Computed values

## ZnCdGeSiO6 in Pc
r2SCAN results
formation energy: -1.9 eV per atom

## ZrCl4 (zirconium tetrachloride) in P2/c
PBE+D3(BJ) results
formation energy: -2.0 eV per atom
experimental value: formation enthalpy -980.52 kJ/mol (polycrystal, 298.15 K, chlorination calorimetry)

## In2CS in P3m1
PBEsol results
formation energy: 0.2 eV per atom

## InGa2P3 in Cmc21
LDA results
remark: doubtful: it includes the strain energy of another functional's geometry
formation energy: -0.3 eV per atom

## HfPtS2Se2 in Imm2
r2SCAN results
remark: doubtful: it includes the strain energy of another functional's geometry
formation energy: -1.0 eV per atom

## Hf2ZrTi5N4 in Amm2
PET-OMat-S (machine-learned potential) results
formation energy: -1.3 eV per atom

## FeBi2Se4 in R-3m, 2D form, 1-layer-thick film
MACE-MPA-0 (machine-learned potential) results
remark: doubtful: it includes the strain energy of another functional's geometry
formation energy: -0.2 eV per atom

## fluorite-type LuH2 in Fm-3m
PBE results
formation energy: -0.7 eV per atom
experimental value: formation enthalpy -208 kJ/mol

## scheelite-type lutetium orthovanadate
r2SCAN results
formation energy: -3.3 eV per atom

## InAl3As4 in I4/mmm
LDA results
remark: doubtful: it includes the strain energy of another functional's geometry
formation energy: -0.2 eV per atom

## GaNbO4 (gallium niobate) in I-4m2
BLYP results
remark: doubtful: it includes the strain energy of another functional's geometry
formation energy: -2.3 eV per atom

## LaAuO2 in R-3m
MS2 results
remark: doubtful: it includes the strain energy of another functional's geometry
formation energy: -2.3 eV per atom

## Ti4AlSi3 in I4/mmm
PBEsol results
formation energy: -0.6 eV per atom

## Mg4SiGe in R-3m
PBE results
remark: doubtful: it includes the strain energy of another functional's geometry
formation energy: -0.2 eV per atom

## ScGa3O6 in R3
r2SCAN results
formation energy: -2.5 eV per atom

## NiCo2Si6 in Immm
PBE results
formation energy: -0.4 eV per atom

## alpha-molybdenum monoboride
SevenNet-0 (machine-learned potential) results
formation energy: -0.6 eV per atom
experimental value: formation enthalpy -103.9 kJ/mol (powder, 298 K)

## MgZrO3 in R-3
LDA results
formation energy: -3.5 eV per atom

## HfTi2N3 in P2/m
MACE-MPA-0 (machine-learned potential) results
formation energy: -1.8 eV per atom

## MoReS4 in Pmma
PET-OMAD-S (machine-learned potential) results
remark: doubtful: it includes the strain energy of another functional's geometry
formation energy: -0.7 eV per atom

## BaSrHfZrO6 in Pmmm
optB88-vdW results
formation energy: -3.8 eV per atom

## Ni7Ag in Fm-3m
r2SCAN results
remark: doubtful: it includes the strain energy of another functional's geometry
formation energy: 0.2 eV per atom

## TiWCN in P3m1
PBEsol results
formation energy: -0.8 eV per atom

## Mn2NiO3 in P-3m1
PBE results
remark: doubtful: it includes the strain energy of another functional's geometry
formation energy: -1.0 eV per atom